Debye temperature: calculated and measured

TlI (Cmcm): experiment: 103 K (polycrystal, calorimetric, specific heat at 1.7-20 K) | calculated: r2SCAN+rVV10 107 K; DFT-PBEsol 104.2 K
B2 LuIr (Pm-3m): experiment: 254.7 K (cubic, CsCl type, calorimetric, relaxation calorimetry) | calculated: DFT (r2SCAN) 224 K; SevenNet-0 (machine-learned potential) 176.1 K
rhombohedral Bi2Se3 (R-3m): experiment: 182 K | calculated: DFT (LDA) 192 K; DFT (r2SCAN) 138 K; DFT-PBEsol 170 K; LAK 151 K; DFT-PBE 69.3 K
LuAuGe (P63mc): experiment: 247 K (calorimetric, T^3 term of the low-temperature specific heat) | calculated: DFT (r2SCAN) 245 K